Computed values

Compound & Space group & Case & Functional & Remark & Result & measured \\
\hline
Sc$_3$InN$_4$ & P4/mmm, No. 123 & oxygen atom occupying a nitrogen lattice site (ON) (next to 6 Sc), 1 in every 16 substituted & PBE & - & substitution energy -2.8 eV & - \\
Na$_2$PtO$_2$ & Immm, No. 71 & with -1.2% equibiaxial strain applied parallel to (001) & PBE & - & lattice constant a 3.136 Å; lattice constant b 4.587 Å; lattice constant c 9.669 Å & Na2PtO2 (Immm): a = 3.119, b = 4.585, c = 9.588 Å (diffraction, on the paper's own axes) \\
osmium diselenide (OsSe$_2$) & Pnnm, No. 58 & (010) facet, 14.9-Å-thick slab & PW91 & - & computed band gap 0.0 eV & - \\
Sc$_2$AlInN$_4$ & Cm, No. 8 & - & PBEsol & - & static dielectric constant 41 & - \\
cubic strontium disilicide & - & (001) facet, 8.2-Å-thick slab & AM05 & doubtful: it includes the strain energy of another functional's geometry & surface energy 0.9 J/m2 & - \\
Ir2P & Fm-3m & (111) surface, 19.4 Å film & LDA & - & density of states within about 0.2 eV of the Fermi level 0.376 states/eV per atom & - \\
NbW$_3$Se$_7$S & Pm, No. 6 & - & GFN1-xTB (tight binding) & doubtful: it relaxed to a cell whose proportions differ from the given one's by over 8% & density of states within about 0.4 eV of the Fermi level 0.407 states/eV per atom; energy of mixing from NbW3Se8 and NbW3S8 in the Pm structure -10.20 meV/atom & - \\
SnZrGe$_2$Si$_2$N$_8$ & Pm, No. 6 & - & PBE & - & lattice constant a 8.266 Å; lattice constant b 3.149 Å; lattice constant c 8.305 Å & - \\
RuRhAgAl & F$\bar{4}$3m, No. 216 & neutral aluminum on the ruthenium site (AlRu), 32-atom host supercell, chemical potentials taken from the elemental phases & PBE & - & formation energy -1.5 eV & - \\
V2CN & P4/mmm & (110) surface, 10.3 Å film & r2SCAN & - & work function 4.1 eV & - \\
magnesium tin nitride (MgSnN$_2$) & R3m, No. 160 & (11$\bar{2}$0) facet, 3.4-Å-thick slab & SevenNet-l3i5 (machine-learned potential) & - & surface energy 1.1 J/m2 & - \\
MgHgSe$_2$ & R3m, No. 160 & (11$\bar{2}$0) facet, 10.7-Å-thick slab & r2SCAN+D3(BJ) & - & electron affinity 4.4 eV & - \\